DFT results

ordered Ge0.5Si2.5N4 (Pm), (001)-plane biaxial strain: -1.2% by MACE-MPA-0+D3(BJ) (machine-learned potential) => volume 10.6 Å³/atom
Hf3Nb3C4 (P3m1), at p = 2.5 GPa by MACE-MPA-0 (machine-learned potential) => volume 14.1 Å³/atom
Cu2NiO3 (P4_2/mmc), +2.4% [110] uniaxial strain by PBE => volume 10.9 Å³/atom
ordered In0.5Ga0.5Se (P-6m2) by LDA => volume 26.0 Å³/atom
ordered Zr0.5Ti0.5Si (Pmn2_1), (001)-plane biaxial strain: -2.4% by PET-OMat-S (machine-learned potential) => volume 15.8 Å³/atom
Na4SeSO8 (F222), -3.6% [100] uniaxial strain by r2SCAN => volume 13.0 Å³/atom
Zr5C2As3 (R-3m) by MACE-MPA-0 (machine-learned potential) => volume 17.2 Å³/atom
rock-salt potassium fluoride, at p = 5 GPa by PET-MAD-S 1.6 (machine-learned potential) => volume 16.9 Å³/atom; vs experimental value: KF (Fm-3m) at ambient pressure: volume = 19.11 Å³/atom (diffraction)
ordered Si0.5Ge0.5 (Pmna) by Tersoff (force field) => volume 21.3 Å³/atom
Cs3NbO8 (I-42m) by PBEsol => volume 18.5 Å³/atom
dhcp aluminium (P6_3/mmc), at p = 6 GPa by MEAM (force field) => volume 15.5 Å³/atom; vs experimental value: Al (Fm-3m) at ambient pressure: volume = 16.41 Å³/atom (diffraction)
BaSrTi2O6 (I4mm), -1% uniaxial strain along [100] by PBEsol => volume 12.3 Å³/atom
ordered Sn0.5Ge0.5Te (Cm), (100)-plane biaxial strain: -1.5% by LDA => volume 27.6 Å³/atom
Al3PAs2 (P3m1) by revPBE+D3(BJ) => volume 21.3 Å³/atom
W2Ag (Cmmm) by r2SCAN => volume 16.1 Å³/atom
PbCdTe2 (R3m) by PBE => volume 42.1 Å³/atom